Computed values

With PBEsol, we obtain for Ca₃O₉Sc₂Zr (space group P-3m1) a volume of 13.6 Å³/atom.
Calculations on La₂LuO₉Y₃ (space group P3m1) ([0001] axis strained uniaxially by -2.4%) with SevenNet-0 (machine-learned potential) yield a volume of 14.4 Å³/atom.
With PBEsol, we obtain for In₃N₇Sc₄ (space group I4/mmm) (under 6 GPa pressure) a volume of 11.5 Å³/atom.
Calculations on HfWO5 (space group Pm) with PBEsol yield a volume of 12.7 Å³/atom.
Calculations on Fe₂Te₃Tl (space group Cmcm) (↑↑ spin arrangement) with AM05 yield a volume of 25.6 Å³/atom.
Calculations on BiNiO₃ (space group Pm-3m) with OFR2 yield a volume of 10.7 Å³/atom.
As measured, CdO3Ti (Pna21) has a volume of 11.03 Å³/atom (diffraction). With PBEsol, we obtain for ferroelectric perovskite CdO₃Ti (space group Pna2₁) a volume of 11.0 Å³/atom.
Calculations on Ga₂HfMg₂Rh₂Zr (space group P-4m2) (P-4m2 atomic arrangement with 67% mixed pairs) with PBEsol yield a volume of 16.8 Å³/atom.
With HSE06, we obtain for Mg₂S₂Se₃Zn₃ (space group Imm2) ((010)-plane biaxial strain: +1%) a volume of 23.3 Å³/atom.
Calculations on Ge₅Se₅SnTe (space group P2/m) (under 3 GPa pressure) with r²SCAN yield a volume of 22.7 Å³/atom.
With PBEsol, we obtain for Ba2Ca2SbBiSe (space group I4mm) a volume of 36.4 Å³/atom.
With SevenNet-l3i5 (machine-learned potential), we obtain for OSc₃Ti (space group Pm-3m) (remark: not the ground state) a volume of 17.9 Å³/atom.